Simulation summary

As measured, BeTe (zinc blende (B3), F-43m) has a bulk modulus of 66.8 GPa (powder, 300 K). B1 BeTe was studied in PBE, where its compression modulus equals 75 GPa. When ZnGeP2 (I-42d) is measured, the bulk modulus is 79 GPa (energy-dispersive x-ray diffraction in a diamond anvil cell). Within revPBE+D3(BJ), chalcopyrite ZnGeP2 (space group I-42d, #122) is found to have a compression modulus of 87 GPa. In experiments on ZnTe (F-43m), the bulk modulus is 50.9 GPa. Within PET-OMAD-S+D3(BJ) (machine-learned potential), sphalerite ZnTe is found to have a compression modulus of 54 GPa. tetragonal In2AlN3 (space group I-4m2, #119) was studied in PBE, where its compression modulus equals 143 GPa. rhombohedral Sn5Si3 (space group R3m, #160) was studied in GFN1-xTB (tight binding), where its compression modulus equals 62 GPa. cubic Ni2AuSn (space group Fm-3m, #225) was studied in LDA, where its compression modulus equals 190 GPa. hexagonal IrCu (space group P-6m2, #187) was studied in PBE, where its compression modulus equals 231 GPa. Within PET-OMAD-S (machine-learned potential), hexagonal HfTiN2 (space group P-6m2, #187) is found to have a compression modulus of 243 GPa. tetragonal Pb2HfTiO6 (space group P4mm, #99) was studied in SevenNet-l3i5+D3(BJ) (machine-learned potential), where its compression modulus equals 125 GPa. Experiment gives unstrained PbSe (cubic, Fm-3m) a bulk modulus of 47.7 GPa (from elastic constants). cubic PbSe (space group Fm-3m, #225) (on the lattice of PbS) was studied in PBEsol, where its compression modulus equals 82 GPa. Experimentally, CrSi2 (P6222) has a bulk modulus of 172 GPa (single crystal). Within PET-OMat-S (machine-learned potential), CrSi2 (space group I4/mmm) is found to have a compression modulus of 196 GPa. trigonal Tl2SnF6 (space group P-3m1, #164) was studied in CHGNet 0.3.0 (machine-learned potential), where its compression modulus equals 20 GPa. monoclinic Sr2ZrPbO6 (space group C2/m, #12) was studied in SevenNet-0 (machine-learned potential), where its compression modulus equals 124 GPa. Within MACE-MPA-0 (machine-learned potential), Li4SrSe2I2 (space group P4/mmm) is found to have a compression modulus of 24 GPa. hexagonal Na6GeSe (space group P-6m2, #187) was studied in MACE-MPA-0 (machine-learned potential), where its compression modulus equals 15 GPa. Co4TaZrSi4 (space group C2/m) was studied in MACE-MPA-0 (machine-learned potential), where its compression modulus equals 208 GPa.